{"formula": "cubic BAs", "xc": "revPBE+D3", "bulk modulus [GPa]": 142, "measured": "bulk modulus 148 GPa (cubic)"}
{"formula": "monoclinic WO3", "sg": "#14", "xc": "DFT-HSE06", "volume [Å³ per atom]": 13.9, "measured": "volume 13.22 Å³/atom (diffraction)"}
{"formula": "europium ruthenium antimonide (EuRu4Sb12)", "sg": "#204", "xc": "HSEsol", "volume [Å³ per atom]": 23.0}
{"formula": "tetragonal BiOBr", "xc": "revPBE", "remark": "it relaxed far from the starting structure", "lattice constant a [Å]": 3.975, "lattice constant c [Å]": 11.181, "measured": "a = 3.928, c = 8.116 Å (tetragonal)"}
{"formula": "rock-salt CaO", "sg": "#225", "xc": "optB88-vdW", "volume [Å³ per atom]": 13.8, "measured": "volume 13.92 Å³/atom (300 K, diffraction)"}
{"formula": "C1b MnNiSb", "xc": "DFT-r2SCAN", "spin moment of Mn [μB]": 3.88, "spin moment of Ni [μB]": 0.18, "measured": "ordered moment 3.85 μB (half-Heusler, for Mn, spin moment only, XMCD sum rules), ordered moment 0.19 μB (for Ni, at 15 K, by polarised neutron scattering)"}
{"formula": "K2Si4O9 wadeite", "xc": "optB88-vdW", "energy of formation [eV per atom]": -2.82, "measured": "K2Si4O9 (phase not stated): formation enthalpy -1035 kcal/mol (298 K, crystalline, from the elements)"}
{"formula": "BiSeI", "sg": "#62", "xc": "optB88-vdW", "volume [Å³ per atom]": 33.8, "measured": "volume 32.34 Å³/atom (293 K, diffraction)"}
{"formula": "CsSCN", "sg": "#62", "xc": "LAK", "volume [Å³ per atom]": 26.1, "measured": "volume 26.31 Å³/atom (diffraction)"}
{"formula": "α-As2Te3", "sg": "#12", "xc": "BEEF-vdW", "computed band gap [eV]": 0.45, "measured": "band gap 1.0 eV (monoclinic, 0 K)"}
{"formula": "211 MAX phase Ti2AlC", "xc": "B3LYP", "isotropic shear modulus [GPa]": 114, "isotropic Young's modulus [GPa]": 269, "isotropic Poisson's ratio": 0.178, "elastic constant C11 [GPa]": 307, "elastic constant C12 [GPa]": 71.5, "elastic constant C13 [GPa]": 56.6, "measured": "shear modulus 118 GPa, Young's modulus 277 GPa (polycrystal, ultrasonic speeds of sound), Poisson's ratio 0.19"}
{"formula": "Nb5Ga3", "sg": "I4/mcm", "case": "on the r2SCAN structure", "xc": "RPA", "energy of formation [eV per atom]": -0.41, "measured": "formation enthalpy -212 kJ/mol, or -0.275 eV per atom (give or take 0.018, by direct synthesis calorimetry)"}
{"formula": "zinc-blende MnS", "xc": "DFT (LDA)", "remark": "the same as without the splitting, since it is a metal in LDA", "highest phonon at Γ with LO-TO splitting [cm⁻¹]": 464}
{"formula": "claudetite (As2O3)", "sg": "P21/c", "xc": "DFT-HSE06", "volume [Å³ per atom]": 18.3, "measured": "volume 15.30 Å³/atom (diffraction)"}
{"formula": "calcium magnesium silicide (CaMgSi)", "sg": "#62", "xc": "r2SCAN+rVV10", "energy of formation [eV per atom]": -0.51}
{"formula": "β-Ge3N4", "xc": "MS2", "energy of formation [eV per atom]": -0.14, "measured": "Ge3N4 (phase not stated): formation enthalpy -15.1 kcal/mol (298 K)"}